First-principles data

## AuCu in Pm-3m, No. 221, +1.2% biaxial strain in the (001) plane
DFT (PBEsol) results
remark: doubtful: the k-mesh, or the interpolation on it, may be too coarse
elastic strain energy: -1.112 meV/atom

## ordered Mg₀.₂Cd₀.₄Zn₀.₄O in P1, No. 1
vdW-DF results
electron band mass: 0.17 m₀

## N in Immm, at 4.5 GPa
TASK results
median optical excitation energy: 12.14 eV

## Pd₇Pb in Fm-3m, No. 225, at 6 GPa
GFN1-xTB (tight binding) results
average volume per atom: 15.8 A^3/atom

## Ru3CuPtNi7 in Pmmm
DFT (PBEsol) results
average volume per atom: 11.7 A^3/atom

## Ag₄Au₅Cu in P2/m, No. 10
HSE06 hybrid DFT results
average DOS within approximately ±0.2 eV of the Fermi level: 0.205 states/eV per atom

## C₁₀H₅ClO₃ in P-1, No. 2, at 4 GPa
DD-r2SCANH results
theoretical minimum direct band gap: 5.042 eV

## TaNb₂W₄Mo in R-3m, No. 166
DFT (PBEsol) results
elastic constant C33: 408.8 GPa
elastic constant C44: 123.7 GPa
polycrystalline Poisson's ratio ν (Hill average): 0.319
longitudinal sound velocity vl (polycrystalline): 5.188 km s⁻¹
shear sound speed (polycrystalline): 2.675 km s⁻¹
Debye temperature from elastic constants: 352.1 K

## pyrochlore Y₂Ru₂O₇
r2SCAN meta-GGA results
a-axis lattice constant: 10.16 Å
crystallographic density Dx: 6.226 g/cm^3
mean nearest-neighbour distance: 2.057 Å
distance from oxygen to the closest atom in its first coordination shell: 2.003 Å
d_max from O to its first coordination shell: 2.200 Å
expt.: a = 10.143 Å (X-ray powder diffraction)

## CdTa₂O₆ in P4₂/mnm, No. 136
HSE06 hybrid DFT results
average volume per atom: 12.4 A^3/atom

## Au₃VO₄ in I-42m, No. 121
DFT (PBEsol) results
average volume per atom: 14.9 A^3/atom

## BaMgZn5P2 in P4/mmm
MACE-MPA-0 (machine-learned potential) results
elastic constant C44: 15.51 GPa
polycrystalline Poisson's ratio ν (Hill average): 0.317
longitudinal sound velocity vl (polycrystalline): 3.934 km s⁻¹
shear sound speed (polycrystalline): 2.038 km s⁻¹
Debye temperature from elastic constants: 253.2 K

## ordered La₄AsTe₂Se₀.₅S₀.₅ in C2/m, No. 12
r2SCAN+SOC results
remark: doubtful: it includes the strain energy of another functional's geometry
E_f: -2.00 eV/atom

## C₈H₆Se₂ in P2₁/c, No. 14, at 2 GPa
DFT-LDA results
remark: doubtful
electron band mass: 1.58 m₀

## Na2Hg2CaBi2 in R-3m, -2% biaxial strain in the (0001) plane
r2SCAN meta-GGA results
average DOS within approximately ±0.2 eV of the Fermi level: 0.357 states/eV per atom
elastic strain energy: 4.829 meV/atom
⟨σ∥⟩ (tension positive): -1.183 GPa

## rhombohedral LaFeO3 in R-3c, -1% uniaxial strain along [11-20]
HSE06 hybrid DFT results
total magnetic moment per atom: 1.00 μ_B/atom
expt.: unstrained LaFeO3 (orthorhombic perovskite, Pnma): saturation moment per atom = 0.0088 μB (single crystal, in a saturating field, weak ferromagnetic moment of canted antiferromagnet)

## Sc₄TiTe₃ in Pm-3m, No. 221
MACE-MPA-0 (machine-learned potential) results
E_f: -0.52 eV/atom

## C₇H₃ClN₂O₂ in P-1, No. 2
r2SCAN+D3(BJ) results
d_max from N to its first coordination shell: 1.223 Å

## Zr₃SnSe₆Te₂ in P1, No. 1, at 3 GPa
DFT-LDA results
average DOS within approximately ±0.4 eV of the Fermi level: 0.285 states/eV per atom

## Zr2PtSi2 in Immm
PET-OMat-S (machine-learned potential) results
remark: without LO-TO splitting
maximum zone-center phonon frequency (no LO-TO splitting): 427 cm-1

## chalcopyrite-type CuPN₂, +2.4% biaxial strain in the (001) plane
DFT-LDA results
median optical excitation energy: 7.482 eV
elastic strain energy: 9.565 meV/atom
⟨σ∥⟩ (tension positive): 6.871 GPa

## Mn₄FeAl₂O in P-3m1, No. 164
DFT (PBEsol) results
average DOS within approximately ±0.2 eV of the Fermi level: 0.988 states/eV per atom
spin polarization P close to the Fermi level: 13.82 %
largest atomic spin magnetic moment: 2.339 μ_B

## UTcC2 in Pnma
r2SCAN meta-GGA results
a-axis lattice constant: 5.589 Å
b: 3.155 Å
unit-cell edge length c: 11.01 Å
crystallographic density Dx: 12.31 g/cm^3
mean nearest-neighbour distance: 2.169 Å
distance from uranium to the closest atom in its first coordination shell: 2.362 Å
expt.: a = 5.4, b = 3.22, c = 10.9 Å (on the paper's own axes)

## CuInSnTe4 in Imma
MACE-MPA-0 (machine-learned potential) results
K0: 44 GPa